{"formula": "monoclinic ordered Mg0.5Zn0.5H2O2", "sg": "P2/m", "case": "+2.4% biaxial strain in the (100) plane", "xc": "PBE+D3(BJ)", "a-axis length [Å]": 4.515, "unit-cell parameter b [Å]": 3.260, "c [Å]": 5.640, "ρ [g/cm3]": 3.155, "average nearest-neighbor distance [Å]": 1.206, "out-of-plane strain normal to (100) [%]": -1.222}
{"formula": "orthorhombic ordered PdGe0.5Si0.5", "sg": "Pmc21", "xc": "DFT (PBE)", "a-axis length [Å]": 3.498, "unit-cell parameter b [Å]": 6.278, "c [Å]": 5.764, "ρ [g/cm3]": 8.228, "average nearest-neighbor distance [Å]": 2.483, "shortest Ge–neighbor distance in the first coordination shell [Å]": 2.522}
{"formula": "cubic ordered Al0.75In0.25N", "sg": "Pm-3m", "case": "at 9 GPa", "xc": "DFT-LDA", "a-axis length [Å]": 4.176, "ρ [g/cm3]": 5.739, "average nearest-neighbor distance [Å]": 2.088, "shortest Al–neighbor distance in the first coordination shell [Å]": 2.088, "maximum first-shell Al–neighbour separation r_max [Å]": 2.088, "volumetric change [%]": -3.328}
{"formula": "hexagonal gallium phosphide", "case": "-0.5% biaxial strain in the (0001) plane", "xc": "DFT (PBE)", "a-axis length [Å]": 3.864, "c [Å]": 6.409, "ρ [g/cm3]": 4.036, "average nearest-neighbor distance [Å]": 2.374, "shortest Ga–neighbor distance in the first coordination shell [Å]": 2.374, "maximum first-shell Ga–neighbour separation r_max [Å]": 2.392, "experimental value": "GaP (P63mc): a = 3.842, c = 6.335 Å (nanostructure, synchrotron X-ray diffraction); unstrained GaP (zincblende, F-43m): density 4.13 g/cm³ (300 K)"}
{"formula": "Ga3Al2P2As3", "sg": "R3m", "xc": "DFT (PBE)", "a-axis length [Å]": 3.994, "c [Å]": 48.92, "ρ [g/cm3]": 4.054, "average nearest-neighbor distance [Å]": 2.430}
{"formula": "rhombohedral Hf2N2Zr", "sg": "R-3m", "case": "+2.4% biaxial strain in the (10-10) plane", "xc": "DFT (PBE)", "a-axis length [Å]": 3.227, "c [Å]": 23.96, "ρ [g/cm3]": 10.78, "average nearest-neighbor distance [Å]": 2.259, "shortest Zr–neighbor distance in the first coordination shell [Å]": 2.309, "maximum first-shell Zr–neighbour separation r_max [Å]": 2.344}
{"formula": "trigonal AsIPdPt", "sg": "P3m1", "xc": "DFT (PBE)", "a-axis length [Å]": 3.880, "ρ [g/cm3]": 9.594, "average nearest-neighbor distance [Å]": 2.700}
{"formula": "orthorhombic In2N3Sc", "sg": "Cmc21", "case": "+1% uniaxial strain along [001]", "xc": "r2SCAN meta-GGA", "a-axis length [Å]": 10.59, "unit-cell parameter b [Å]": 6.110, "c [Å]": 5.670, "ρ [g/cm3]": 5.730, "average nearest-neighbor distance [Å]": 2.124, "shortest In–neighbor distance in the first coordination shell [Å]": 2.165}